[PBEsol] Ca5ZnPb3 [P63/mcm]: lowest optical-branch frequency at the BZ center (negative for an imaginary mode) = -44.87 1/cm
[r2SCAN] Pt7Al [Fm-3m]: a-axis lattice constant = 7.838 Å
[SevenNet-0 (machine-learned potential)] IrRhNi2 [I-4m2]: bulk modulus = 278 GPa
[vdW-DF-cx] CdTe [P42/mnm], (100) surface, 11.9 Å film: calculated bandgap energy = 1.41 eV; vs measured: bulk CdTe (F-43m): band gap = 1.44 eV
[PBEsol] Mn3Co [P63/mmc], (0001) surface, 7.8 Å film: γ_surf = 3.22 J m⁻²
[HSE06] PdCuIn4 [P4/mmm]: calculated bandgap energy = 0.00 eV
[PBEsol] Ru3Ir [Pmmn], (100) slab, 8.5 Å slab: electron work function = 5.30 eV
[vdW-DF-cx] beta-BaZrF6 (remark: doubtful: it relaxed to a cell whose proportions differ from the given one's by over 8%): E_f = -4.18 eV/atom
[PBEsol] InGa3Al2Sb6 [P2], Ge substituting for Ga (6-fold site), 1 in 12: substitution energy = 0.35 eV
[mBEEF] Hf3Te2 [I4/mmm], point defect Mg_Hf (13-fold site), site fraction 1/15: DOS within ~0.4 eV of EF = 0.538 states/eV per atom
[PBEsol] Fe4CoNi11 [C2/m], neutral Ni-on-Fe antisite (next to 1 Co and 11 Ni), 48-atom cell: DOS within ~0.4 eV of EF = 0.892 states/eV per atom, spin polarization near the Fermi level = -56.61 %, net spin magnetisation per cell = 56.66 μ_B, highest spin magnetic moment among all atomic sites = 2.862 μ_B
[r2SCAN] Ta5Cr [C2/m], (110) surface, 9.1 Å film: electron work function = 3.72 eV
[r2SCAN] PdCd [P4/mmm], (110) surface, 6.4 Å film: DOS within ~0.2 eV of EF = 0.386 states/eV per atom
[HSE06] KNaRu2O6 [C2/c], point defect Ba_K, site fraction 1/4 (remark: not the ground state): substitution energy = -2.12 eV
[r2SCAN] rock-salt TaC, point defect Cd_Ta, site fraction 1/27: substitution energy = 4.98 eV
[PBEsol] PtAu3 [P-6m2], point defect Ag_Pt, site fraction 1/9 (remark: doubtful): DOS within ~0.4 eV of EF = 0.423 states/eV per atom
[BEEF-vdW] CoRh2Se4 [Fd-3m]: DOS within ~0.4 eV of EF = 0.644 states/eV per atom
[PBEsol] Sc5ZrRh4 [P4/mmm], (110) slab, 4.5 Å slab: γ_surf = 1.55 J m⁻²
[r2SCAN] Fe3Co3Ni [I4mm], (110) slab, 5.2 Å slab: average nearest-neighbor distance = 2.453 Å, slab thickness between the outermost nuclei = 3.584 Å, minimum interatomic distance = 2.429 Å
[rev-vdW-DF2] MnIrCl6 [C2], sheet, 2 layers: energy of cleavage = 0.23 J m⁻²
[PET-OMat-S (machine-learned potential)] CsAgRuBr5Cl [P1]: Hill shear modulus = 3.28 GPa, E_Hill = 8.90 GPa, highest zone-center phonon frequency of the computed cell = 281.1 1/cm, energy of mixing ΔE_mix (reference states: CsAgRuCl6 and CsAgRuBr6, both in space group P312) = -0.859 meV atom⁻¹, νH = 0.355, polycrystalline longitudinal elastic wave velocity vl = 1.966 km s⁻¹
[HSE06] SrV3O8 [C2/m], (100) slab, 4.3 Å slab (remark: doubtful: differences from other cells or methods may come from unequal k-meshes, smearings or other settings): calculated bandgap energy = 1.71 eV
[PBEsol] Pb4SnSSe4 [I4/m], (100) slab, 14.3 Å slab: CBM depth below vacuum = 4.15 eV
[r²SCAN+D3(BJ)] W2Mo3S5Se5 [Cm], two-dimensional crystal, layer count 1: energy of cleavage = 0.45 J m⁻²
[PET-OMAD-S (machine-learned potential)] BaAg2Zn2 [I4/mmm], point defect Li_Zn, site fraction 1/10: substitution energy = 0.18 eV
[r²SCAN+D3(BJ)-ATM] Cs2RhF4Cl2 [I4/mmm], (100) slab, 3.5 Å slab: highest spin magnetic moment among all atomic sites = 0.670 μ_B
[LDA] SrSn2Te3 [C2/m], (010) slab, 20.5 Å slab: γ_surf = 0.57 J m⁻²
[PBEsol] Cu2GeSe2Te [Imm2], (100) slab, 4.0 Å slab: valence band maximum below the vacuum level = 4.70 eV
[HSE06] In3AlPAs3 [Pm]: calculated maximum gap around the Fermi energy = 1.067 eV, calculated ε(lowest unoccupied) − ε(highest occupied) = 1.067 eV
[r²SCAN+SOC] CaAu2Ge2 [I4/mmm], point defect H_i (q = 0), 25-atom cell, chemical potentials of the pure elements (remark: doubtful: it includes the strain energy of another functional's geometry): E_f = 0.58 eV
[r2SCAN] LaPd6Te2 [I4mm], (100) surface, 6.2 Å film: average nearest-neighbor distance = 2.703 Å, slab thickness between the outermost nuclei = 4.936 Å, minimum interatomic distance = 2.556 Å
[SCAN] Mg2SiO4 [I41/amd], point defect Nb_Mg, site fraction 1/8 (remark: doubtful: it includes the strain energy of another functional's geometry): substitution energy = 4.38 eV